First-principles data

formula & symmetry & case & functional & remark & result & experimental value \\
\hline
Zr2CoAs2 & P63/mmc & - & SevenNet-l3i5 (machine-learned potential) & - & elastic constant C44 72.05 GPa; Poisson's ratio (Hill average) 0.343; longitudinal speed of sound in a polycrystal 5.517 km/s; transverse speed of sound in a polycrystal 2.699 km/s; elastic Debye temperature 346.4 K & - \\
NiF3 & Pm-3m & - & DFT (PBEsol) & - & elastic constant C44 31.28 GPa; Poisson's ratio (Hill average) 0.292; longitudinal speed of sound in a polycrystal 7.034 km/s; transverse speed of sound in a polycrystal 3.815 km/s; elastic Debye temperature 545.1 K & - \\
GdLaO3 & P63/mmc & - & MACE-MPA-0 (machine-learned potential) & - & elastic constant C44 42.00 GPa; Poisson's ratio (Hill average) 0.349; longitudinal speed of sound in a polycrystal 5.032 km/s; transverse speed of sound in a polycrystal 2.420 km/s; elastic Debye temperature 311.4 K & - \\
Ta5W4Ni & P4/mmm & - & PET-OMat-S (machine-learned potential) & - & elastic constant C44 60.05 GPa; Poisson's ratio (Hill average) 0.368; longitudinal speed of sound in a polycrystal 4.298 km/s; transverse speed of sound in a polycrystal 1.962 km/s; elastic Debye temperature 258.0 K & - \\
MnGe2 & I4/mmm & - & HSE06 hybrid DFT & doubtful & elastic constant C44 19.04 GPa; Poisson's ratio (Hill average) 0.315; longitudinal speed of sound in a polycrystal 3.867 km/s; transverse speed of sound in a polycrystal 2.010 km/s; elastic Debye temperature 259.6 K & - \\
LiScBi2O6 & R3 & - & SevenNet-0 (machine-learned potential) & - & elastic constant C44 39.66 GPa; Poisson's ratio (Hill average) 0.261; longitudinal speed of sound in a polycrystal 3.900 km/s; transverse speed of sound in a polycrystal 2.217 km/s; elastic Debye temperature 304.8 K & - \\
ZrFeNi6 & P4/mmm & - & MACE-MPA-0 (machine-learned potential) & - & elastic constant C44 112.3 GPa; Poisson's ratio (Hill average) 0.308; longitudinal speed of sound in a polycrystal 6.011 km/s; transverse speed of sound in a polycrystal 3.169 km/s; elastic Debye temperature 456.9 K & - \\
ordered BaZr0.5Ti0.5N2 & P4mm & - & PET-MAD-S 1.6 (machine-learned potential) & - & elastic constant C44 48.80 GPa; Poisson's ratio (Hill average) 0.294; longitudinal speed of sound in a polycrystal 5.476 km/s; transverse speed of sound in a polycrystal 2.960 km/s; elastic Debye temperature 381.6 K & - \\
Be2SnPbAs4 & I-4 & - & PET-OMAD-S (machine-learned potential) & - & elastic constant C44 42.12 GPa; Poisson's ratio (Hill average) 0.274; longitudinal speed of sound in a polycrystal 4.174 km/s; transverse speed of sound in a polycrystal 2.331 km/s; elastic Debye temperature 274.1 K & - \\
Sr3TiSnO7 & I4mm & - & rigid-ion Morse (force field) & - & elastic constant C44 57.43 GPa; Poisson's ratio (Hill average) 0.276; longitudinal speed of sound in a polycrystal 6.348 km/s; transverse speed of sound in a polycrystal 3.531 km/s; elastic Debye temperature 488.2 K & - \\
MnCu3Zn4 & P4/mmm & - & MACE-MPA-0 (machine-learned potential) & - & elastic constant C44 82.13 GPa; Poisson's ratio (Hill average) 0.342; longitudinal speed of sound in a polycrystal 4.376 km/s; transverse speed of sound in a polycrystal 2.143 km/s; elastic Debye temperature 303.7 K & - \\
RbIF6 & R-3m & - & PET-MAD-S 1.6 (machine-learned potential) & - & elastic constant C44 5.90 GPa; Poisson's ratio (Hill average) 0.262; longitudinal speed of sound in a polycrystal 2.824 km/s; transverse speed of sound in a polycrystal 1.605 km/s; elastic Debye temperature 204.4 K & - \\
Ag & Fm-3m & - & DFT (PBEsol) & - & elastic constant C44 53.59 GPa; Poisson's ratio (Hill average) 0.365; longitudinal speed of sound in a polycrystal 3.920 km/s; transverse speed of sound in a polycrystal 1.807 km/s; elastic Debye temperature 237.4 K & C44 = 46.1 GPa, Poisson's ratio = 0.367 (293 K, isotropic aggregate), longitudinal speed of sound = 3.8 km/s, transverse speed of sound = 1.59 km/s (polycrystal, 293 K), Debye temperature = 215 K (fcc) \\
Sc3Zr3MnSb2 & P-62m & - & PET-OMat-S (machine-learned potential) & - & elastic constant C44 53.43 GPa; Poisson's ratio (Hill average) 0.306; longitudinal speed of sound in a polycrystal 4.742 km/s; transverse speed of sound in a polycrystal 2.507 km/s; elastic Debye temperature 298.0 K & - \\
Ga4AlPN6 & R3 & - & PET-OMat-S+D3(BJ) (machine-learned potential) & - & elastic constant C44 27.90 GPa; Poisson's ratio (Hill average) 0.334 & - \\
MoPt3 & R-3m & - & EAM (force field) & - & elastic constant C44 37.82 GPa; Poisson's ratio (Hill average) 0.409; longitudinal speed of sound in a polycrystal 3.967 km/s; transverse speed of sound in a polycrystal 1.556 km/s; elastic Debye temperature 212.0 K & - \\
CaMnIrGe2 & I-4m2 & - & SevenNet-l3i5 (machine-learned potential) & - & elastic constant C44 34.04 GPa; Poisson's ratio (Hill average) 0.328; longitudinal speed of sound in a polycrystal 3.943 km/s; transverse speed of sound in a polycrystal 1.996 km/s; elastic Debye temperature 253.5 K & - \\
TiRu2Ga & Fm-3m & lattice parameters set to TiCo2Ga values & DFT (PBEsol) & - & elastic constant C44 177.1 GPa; Poisson's ratio (Hill average) 0.345; longitudinal speed of sound in a polycrystal 7.471 km/s; transverse speed of sound in a polycrystal 3.630 km/s; elastic Debye temperature 532.4 K & - \\
Ta7Cr & I4/mmm & - & MACE-MPA-0 (machine-learned potential) & - & elastic constant C44 36.94 GPa; Poisson's ratio (Hill average) 0.399; longitudinal speed of sound in a polycrystal 4.163 km/s; transverse speed of sound in a polycrystal 1.706 km/s; elastic Debye temperature 222.2 K & - \\
Mg5Hg2Se7 & R3m & - & PET-OMat-S (machine-learned potential) & - & elastic constant C44 13.54 GPa; Poisson's ratio (Hill average) 0.344; longitudinal speed of sound in a polycrystal 3.742 km/s; transverse speed of sound in a polycrystal 1.825 km/s; elastic Debye temperature 201.0 K & - \\
Sr2Cu2BiSb & P-4m2 & on the lattice of Ca2Cu2BiSb & SevenNet-0 (machine-learned potential) & - & elastic constant C44 8.86 GPa; Poisson's ratio (Hill average) 0.381; longitudinal speed of sound in a polycrystal 3.568 km/s; transverse speed of sound in a polycrystal 1.566 km/s; elastic Debye temperature 181.6 K & - \\
NaGaGeSe4 & I-4 & - & MACE-MPA-0 (machine-learned potential) & - & elastic constant C44 17.48 GPa; Poisson's ratio (Hill average) 0.268; longitudinal speed of sound in a polycrystal 2.990 km/s; transverse speed of sound in a polycrystal 1.684 km/s; elastic Debye temperature 184.6 K & - \\
MnFeAl & I4mm & - & SevenNet-l3i5 (machine-learned potential) & doubtful: it relaxed to a cell whose proportions differ from the given one's by over 8% & elastic constant C44 113.1 GPa; Poisson's ratio (Hill average) 0.257; longitudinal speed of sound in a polycrystal 5.745 km/s; transverse speed of sound in a polycrystal 3.286 km/s; elastic Debye temperature 473.1 K & - \\
Rb2TiCl5 & P4/mmm & - & SevenNet-l3i5 (machine-learned potential) & - & elastic constant C44 2.58 GPa; Poisson's ratio (Hill average) 0.321; longitudinal speed of sound in a polycrystal 2.574 km/s; transverse speed of sound in a polycrystal 1.321 km/s; elastic Debye temperature 137.9 K & - \\
AuGaSe2 & R-3m & - & DFT (PBEsol) & - & elastic constant C44 4.17 GPa; Poisson's ratio (Hill average) 0.402 & - \\
CsAgBr2Cl & I4/mmm & - & DFT (PBEsol) & - & elastic constant C44 11.72 GPa; Poisson's ratio (Hill average) 0.328; longitudinal speed of sound in a polycrystal 3.130 km/s; transverse speed of sound in a polycrystal 1.584 km/s; elastic Debye temperature 172.0 K & - \\
Ag3TeSe3Br & R3m & - & PET-OMat-S (machine-learned potential) & - & elastic constant C44 8.52 GPa; Poisson's ratio (Hill average) 0.340; longitudinal speed of sound in a polycrystal 2.852 km/s; transverse speed of sound in a polycrystal 1.405 km/s; elastic Debye temperature 151.8 K & - \\
CrFe5In2 & I4/mmm & - & r2SCAN meta-GGA & doubtful & elastic constant C44 52.05 GPa; largest spin moment on one atom 2.949 μB & - \\
TlCaSbBr6 & P312 & - & PET-OMAD-S (machine-learned potential) & - & elastic constant C44 6.40 GPa; Poisson's ratio (Hill average) 0.351; longitudinal speed of sound in a polycrystal 2.218 km/s; transverse speed of sound in a polycrystal 1.064 km/s; elastic Debye temperature 108.0 K & - \\
Hf2ZrCo3 & P4/mmm & - & MACE-MPA-0 (machine-learned potential) & - & elastic constant C44 38.92 GPa; Poisson's ratio (Hill average) 0.360; longitudinal speed of sound in a polycrystal 4.196 km/s; transverse speed of sound in a polycrystal 1.963 km/s; elastic Debye temperature 262.1 K & - \\
WRh2 & I4/mmm & - & MACE-MPA-0 (machine-learned potential) & - & elastic constant C44 160.7 GPa; Poisson's ratio (Hill average) 0.271; longitudinal speed of sound in a polycrystal 5.566 km/s; transverse speed of sound in a polycrystal 3.121 km/s; elastic Debye temperature 420.6 K & - \\
Hf6CuTeSe & P-6 & - & SevenNet-l3i5 (machine-learned potential) & - & elastic constant C44 54.19 GPa; Poisson's ratio (Hill average) 0.348; longitudinal speed of sound in a polycrystal 3.519 km/s; transverse speed of sound in a polycrystal 1.698 km/s; elastic Debye temperature 208.9 K & - \\